First-principles data

When Ge$_2$Sb$_2$S$_5$ (Cm) is calculated with WC, the energy of formation is -0.28 eV per atom.

We ran PET-OMAD-S (machine-learned potential) on ordered Si$_{1.5}$Ge$_{0.5}$C (P3m1) and found that its energy of formation is 0.05 eV per atom.

When ordered Zr$_{0.75}$Ti$_{0.25}$Fe$_2$ (R3m) is calculated with DFT (PBE), the energy of formation is -0.29 eV per atom.

We ran DFT (PBEsol) on ScGa$_3$O$_6$ (Cm) and found that its energy of formation is -2.29 eV per atom.

When ordered Cd$_{0.5}$Mg$_{0.25}$Zn$_{0.25}$Te (P222$_1$) is calculated with PBE+D3, the energy of formation is -0.46 eV per atom.

We ran MACE-MPA-0 (machine-learned potential) on LiBiO$_2$ (P4mm) (remark: doubtful: it includes the strain energy of another functional's geometry) and found that its energy of formation is -1.55 eV per atom.

We ran WC on HfZrCrN$_3$ (P3m1) (remark: doubtful: it includes the strain energy of another functional's geometry) and found that its energy of formation is -1.43 eV per atom.

We ran DFT (PBEsol) on CuCoS$_2$ (R-3m) and found that its energy of formation is -0.26 eV per atom.

When InAlNSb (P-4m2) is calculated with TPSS (remark: doubtful), the energy of formation is 0.01 eV per atom.

In the lab, Cu3SbS4 (I-42m) shows a formation enthalpy of -248 kJ/mol (powder, 298 K, EMF). We ran r2SCAN meta-GGA on Cu$_3$SbS$_4$ (I-43m) and found that its energy of formation is 0.24 eV per atom.

When YInN$_2$ (P4/mmm) is calculated with r2SCAN meta-GGA, the energy of formation is -0.96 eV per atom.

When PdCoSi (Amm2) is calculated with revPBE (remark: doubtful: it includes the strain energy of another functional's geometry), the energy of formation is -0.34 eV per atom.

We ran DFT (PBEsol) on Sr6CN2S (P4/mmm) and found that its energy of formation is -0.37 eV per atom.

When Pb$_2$HfSnO$_6$ (P4/mmm) is calculated with DFT (PBEsol) (remark: doubtful: it includes the strain energy of another functional's geometry), the energy of formation is -1.98 eV per atom.

When Cu$_2$CdGeO$_4$ (P-3m1) is calculated with DFT (PBEsol) (remark: doubtful: it includes the strain energy of another functional's geometry), the energy of formation is -0.72 eV per atom.

We ran DFT-LDA on BeGeBi2 (R3m) and found that its energy of formation is 0.26 eV per atom.